First-principles data

At the PET-OMat-S (machine-learned potential) level, Al2NAs in Pm shows a volume of 16.2 Å³/atom.

According to DFT (LDA), fluorite IrO2 in Fm-3m has a density of states within about 0.2 eV of the Fermi level of 0.468 states/eV per atom and a mean Fermi velocity of 4.560 10⁵ m/s.

Experimentally, GaP (cubic, F-43m) has a density of 4.138 g/cm³ (300 K). At the DFT (PBE) level, GaP in R-3m shows a lattice constant a of 3.882 Å, a lattice constant c of 19.30 Å, a density of 3.983 g/cm³ and a mean distance to the nearest neighbour of 2.311 Å.

Experiment gives ScBiO3 (C2) a volume of 13.73 Å³/atom (diffraction). At the PET-MAD-S 1.6 (machine-learned potential) level, ScBiO3 in P63/mmc shows a volume of 15.3 Å³/atom.

At the DFT (PBEsol) level, YSc2In2N5 in Cm (+2% (001) biaxial strain) shows a calculated smallest direct gap of 1.288 eV.

According to PET-OMat-S (machine-learned potential), Ga3AlO6 in R3 (+4.5% (0001) biaxial strain) has an energy relative to the unstrained cell of 50.66 meV/atom and a mean in-plane stress, positive in tension of 17.57 GPa.

At the PET-OMAD-S (machine-learned potential) level, CuPt-ordered InGaAs2 (+0.5% (0001) biaxial strain) shows an energy relative to the unstrained cell of 0.445 meV/atom and a mean in-plane stress, positive in tension of 0.579 GPa.

According to DFT (PBE), PbSrTi2O6 in P4/mmm has a volume of 12.3 Å³/atom.